Computed values

## Heusler Ni2TiIn
optB88-vdW results
magnetic moment: 0.00 μB per atom

## C15 NbCr2 (space group No. 227)
r²SCAN+D4 results
magnetic moment: 0.00 μB per atom

## theta-Fe4Al13 (space group C2/m)
PBE+D3 results
magnetic moment: 0.00 μB per atom

## CsGdCdSe3 (space group No. 63)
r²SCAN+D3 results
remark: in its own antiferromagnetic order
magnetic moment: 0.00 μB per atom

## dolerophanite (copper(II) oxysulfate)
r²SCAN+U results
remark: in its own antiferromagnetic order
magnetic moment: 0.00 μB per atom
experiment: CuS0.5O2.5 (alloy, C2/m): saturation moment per atom 0.0575 μB (along b, 1.5 K, neutron diffraction)

## Zr2Co (space group No. 140)
rev-vdW-DF2 results
magnetic moment: 0.00 μB per atom

## C15 LuFe2 (space group Fd-3m)
optB88-vdW results
magnetic moment: 0.97 μB per atom
experiment: saturation moment per atom 0.99 μB (4.2 K, saturation magnetization)

## tetragonal gadolinium dicarbide
optB88-vdW results
remark: in its own antiferromagnetic order
magnetic moment: 0.00 μB per atom

## copper iron diselenide (space group No. 111)
BEEF-vdW results
remark: in its own antiferromagnetic order
magnetic moment: 0.00 μB per atom

## face-centered cubic palladium
DFT-LDA results
magnetic moment: 0.00 μB per atom

## CeCo3B2 (space group P6/mmm)
BLYP results
magnetic moment: 0.00 μB per atom

## CeIn3 (space group No. 221)
revTPSS results
remark: in its own antiferromagnetic order
magnetic moment: 0.00 μB per atom